First-principles data

Compound, Symmetry, Theory, Volume [Å³/atom], experimental value
NbAu5, Cmmm, r²SCAN, 17.6, -
Cl (elemental chlorine), R3̄m, HSE06+D3, 34.0, "Cl (Cmce): volume = 27.53 Å³/atom (22 K, diffraction)"